DFT results

Task: estimate the DFT (r2SCAN) result for tetragonal GaFe2Mn [P4/mmm, tetragonal] (remark: not the ground state).
Answer: net magnetic moment μ 1.23 Bohr magnetons per atom

Q: What does optB88-vdW give for FeMnPtAu5 [Pmm2]?
A: The net magnetic moment μ is 0.88 Bohr magnetons per atom.

Q: What does DFT (PBEsol) give for tetragonal In8RhU2 [P4/mmm, tetragonal] (remark: not the ground state)?
A: The net magnetic moment μ is 0.44 Bohr magnetons per atom.

Task: estimate the TM result for cubic AlMn [Pm-3m, cubic] (uniaxial [111] strain of -0.75%).
Answer: net magnetic moment μ 0.95 Bohr magnetons per atom

Q: What does DFT (r2SCAN) give for rhombohedral Ni2AgIO6 [R3, rhombohedral] ((0001) biaxial strain, ε = -1%) (remark: not the ground state)?
A: The net magnetic moment μ is 0.40 Bohr magnetons per atom.

Task: estimate the hybrid DFT (HSE06) result for tetragonal GaFeO4 [I4_1md, tetragonal] ((001) biaxial strain, ε = +0.8%).
Answer: net magnetic moment μ 0.00 Bohr magnetons per atom

Q: What does hybrid DFT (HSE06) give for tetragonal NiLa2O4 [I4/mmm, tetragonal]?
A: The net magnetic moment μ is 0.00 Bohr magnetons per atom.

Task: estimate the r²SCAN0 result for tetragonal CuBa2Si2O7 [P-42_1m, tetragonal].
Answer: net magnetic moment μ 0.08 Bohr magnetons per atom

Q: What does HISS give for tetragonal MgEu4Sr [P4/mmm, tetragonal]?
A: The net magnetic moment μ is 5.06 Bohr magnetons per atom.

Task: estimate the hybrid DFT (HSE06) result for ZnMn2TiO6 [R3] (-1.5% biaxial strain in the (0001) plane).
Answer: net magnetic moment μ 0.20 Bohr magnetons per atom

Q: What does DFT (r2SCAN) give for monoclinic NiCo8Pd2 [C2/m, monoclinic]?
A: The net magnetic moment μ is 1.49 Bohr magnetons per atom.

Q: What does hybrid DFT (HSE06) give for orthorhombic Ni3Pd3Fe2 [Pmmm, orthorhombic] ((001) biaxial strain, ε = -3%)?
A: The net magnetic moment μ is 1.29 Bohr magnetons per atom.

Q: What does DFT (PBEsol) give for hexagonal NiCo3 [P-6m2, hexagonal]?
A: The net magnetic moment μ is 1.35 Bohr magnetons per atom.

Task: estimate the DFT (LDA) result for Heusler Co2MnSi [Fm-3m, cubic] ((001) biaxial strain, ε = -2.4%).
Answer: net magnetic moment μ 1.22 Bohr magnetons per atom
As measured, unstrained Co2MnSi (L2_1 Heusler, Fm-3m) has a saturation moment per atom of 1.25 μB.

Task: estimate the DFT (PBEsol) result for tetragonal OsCoCa2O6 [I4/m, tetragonal].
Answer: net magnetic moment μ 0.40 Bohr magnetons per atom
In experiments on OsCoCa2O6 (P21/c), the saturation moment per atom is 0.177 μB (powder, 5 K, SQUID hysteresis loop to 5 T).

Task: estimate the hybrid DFT (HSE06) result for orthorhombic AlCoRuTa [Pmmm, orthorhombic] (in the unit cell of TaRuCoCu) (remark: doubtful: a missing or small moment may come from starting with too little spin, or none).
Answer: net magnetic moment μ 0.02 Bohr magnetons per atom

Q: What does DFT (r2SCAN) give for trigonal Gd2CN2O2 [P-3m1, trigonal] ((0001) biaxial strain, ε = +0.75%)?
A: The net magnetic moment μ is 2.00 Bohr magnetons per atom.

Task: estimate the MS-PBEl result for tetragonal IrCo2 [I4/mcm, tetragonal].
Answer: net magnetic moment μ 1.37 Bohr magnetons per atom

Task: estimate the rSCAN result for V3SnO8 [P2].
Answer: net magnetic moment μ 0.25 Bohr magnetons per atom

Q: What does hybrid DFT (HSE06) give for double perovskite IrCaSr2O6 (remark: not the ground state)?
A: The net magnetic moment μ is 0.30 Bohr magnetons per atom.

Q: What does mTASK give for Cr5Fe3 [Cmmm] (remark: doubtful)?
A: The net magnetic moment μ is 0.47 Bohr magnetons per atom.

Q: What does hybrid DFT (HSE06) give for trigonal CrNaS2 [P-3m1, trigonal] (in the unit cell of NaCrSe2)?
A: The net magnetic moment μ is 0.75 Bohr magnetons per atom.

Q: What does DFT (LDA) give for Au3Ni4 [C2/m]?
A: The net magnetic moment μ is 0.23 Bohr magnetons per atom.

Q: What does LDA (VWN) give for tetragonal Fe3Ta2Zr [P4/mmm, tetragonal] ((001) biaxial strain, ε = +2.4%)?
A: The net magnetic moment μ is 0.31 Bohr magnetons per atom.